First-principles data

Crystal; Symmetry; System; Method; Calculated Eg [eV]; measured
YC; Fm-3m; -; HISS+SOC; 0.00; -
HfSi2O6; C222; on the lattice of GeSi2O6; PBE0@PBE; 7.09; -
LiPtPd2; P4/mmm; -; PBEsol+DMFT; 0.00; -
cubic perovskite GeTiO₃; -; -; PBEsol; 2.01; -
Sn₃TeS₃Se₂; No. 156; -; HSE06+D3(BJ); 0.00; -
W₂ZnY₂Pb₂O₁₂; No. 148; +1% (0001) biaxial strain; PBEsol; 2.44; -
TiSnBa₂O₆; No. 225; -; GLLB-SC; 5.22; -
HfCoSi; Pnma; -; rMS-RPBEl; 0.00; -
Co₂Y₂O₅; No. 84; -; optB88-vdW; 0.00; -
Ni₃CoCa₂; No. 12; under uniaxial strain of +2.4% in the [010] direction; HSE06; 0.00; -
Pd₂Cs₄Te₃Se; No. 6; -; r²SCAN+rVV10; 1.22; -
SnNS₃; No. 148; under uniaxial strain of -2.4% in the [11-20] direction; vdW-DF-cx; 0.00; -
Heusler HfCo2Sn; Fm-3m; -; PBEsol; 0.00; -
C₂HgN₂O₂; No. 64; at a pressure of 3 GPa; LDA; 3.69; C2HgN2O2 (Cmce) at ambient pressure: optical gap = 4.4 eV (optical measurement)
Gd₂CN₂O₂; No. 164; -; HSE06; 4.97; -
Mn2AlB2 MAB phase; Cmmm; -2.4% biaxial strain in the (100) plane; HSE06; 0.00; unstrained Mn2AlB2 (Cmmm): band gap = 0 eV (metallic, no gap)